Simulation summary

| compound | symmetry | system | functional | V/N [Å^3/atom] | measured |
|---|---|---|---|---|---|
| orthorhombic nickel monoaluminide | #62 | - | PET-OMat-S (machine-learned potential) | 12.2 | NiAl (Pm-3m): volume = 11.96 Å³/atom (diffraction) |
| orthorhombic Zr4CN3 | #65 | - | DFT-PBEsol | 12.0 | - |
| tetragonal Zr-Cu-In-Bi compound ZrCuInBi | #129 | +1% biaxial strain in the (001) plane | DFT-PBE | 21.6 | - |
| Ga4SeS3 | P3m1 | +3.6% biaxial strain in the (0001) plane | PET-OMAD-S+D3(BJ) (machine-learned potential) | 22.0 | - |
| Co4GeSi | Pmn21 | - | SevenNet-0 (machine-learned potential) | 11.2 | - |
| rhombohedral iron cobalt silicide (FeCoSi4) | #166 | at 5 GPa | optB88-vdW | 12.7 | - |
| monoclinic cadmium manganese selenide (CdMnSe2) | #6 | - | PET-OMat-S (machine-learned potential) | 27.8 | - |
| tetragonal PbTiO3 | P4mm | -0.8% uniaxial strain along [110] | DFT (r2SCAN) | 13.2 | unstrained PbTiO3 (P4mm): volume = 12.63 Å³/atom (diffraction) |